Computed values

## CaIrB in C2/m, no. 12
r²SCAN results
cell volume per atom: 17.0 Å³ per atom

## cesium metatitanate (Cs<sub>2</sub>TiO<sub>3</sub>) in Cmcm, no. 63
HSE06 results
cell volume per atom: 19.9 Å³ per atom

## La<sub>3</sub>Cu<sub>4</sub>Ge<sub>4</sub> in Immm, no. 71
r2SCAN+rVV10 results
cell volume per atom: 19.5 Å³ per atom

## TaBeZn in Imma, no. 74
r²SCAN results
cell volume per atom: 13.0 Å³ per atom

## RbBiTe<sub>2</sub> in R-3m, no. 166
r2SCAN+rVV10 results
cell volume per atom: 38.2 Å³ per atom

## Th<sub>3</sub>Sn in Pm-3m, no. 221
r²SCAN results
cell volume per atom: 30.2 Å³ per atom

## BaNiO2 in Cmcm
r²SCAN results
cell volume per atom: 15.7 Å³ per atom
experimental value: volume 15.66 Å³/atom (diffraction)

## Cd<sub>3</sub>In<sub>2</sub>Se<sub>6</sub> in R3, no. 146
r²SCAN results
cell volume per atom: 29.6 Å³ per atom